DFT results

InGaSnO5 in P2/m, no. 10 / PBE / volume 13.4 Å³ per atom
InGaAlP3 in P3m1, no. 156, +1% equibiaxial strain in (0001) / PBEsol / volume 22.2 Å³ per atom
fcc Al, +1% equibiaxial strain in (001) / MEAM (force field) / volume 16.7 Å³ per atom [experiment: unstrained Al (Fm-3m): volume 16.60 Å³/atom (diffraction)]
CoPd3GeSi3 in Pm, no. 6, -1% equibiaxial strain in (001) / LDA / volume 13.7 Å³ per atom
rock-salt NbC in Fm-3m, no. 225 / r2SCAN / volume 11.2 Å³ per atom [experiment: volume 11.16 Å³/atom (diffraction)]
LaTaN2F2 in Cmc21 / PBE / volume 15.0 Å³ per atom
FeSi-type RuSi, P = 6 GPa / r2SCAN / volume 12.7 Å³ per atom
Au3Bi3In2Sn in P3m1 / PBE / volume 27.5 Å³ per atom
rock-salt TlBr / PBE / volume 39.6 Å³ per atom [experiment: TlBr (Pm-3m): volume 31.52 Å³/atom (diffraction)]
rock-salt SnSe in Fm-3m / PBE / volume 28.2 Å³ per atom [experiment: volume 27.27 Å³/atom (diffraction)]
Al2PAs in R3m, no. 160 / GFN1-xTB (tight binding) / volume 21.4 Å³ per atom
Zn6STe5 in Cm, -1% biaxial strain in the (010) plane / PBE / volume 27.3 Å³ per atom
SbGa2AlN4 in Pm, no. 6 / PET-OMAD-S (machine-learned potential) / volume 12.4 Å³ per atom
Ti3Co3GeSi2 in P-6, +2.4% uniaxial strain along [1-100] / PET-OMat-S (machine-learned potential) / volume 13.3 Å³ per atom
Y6Co2Ga in Immm / PBE / volume 24.4 Å³ per atom
HfWTiN3 in Imm2, no. 44 / PBEsol / volume 10.2 Å³ per atom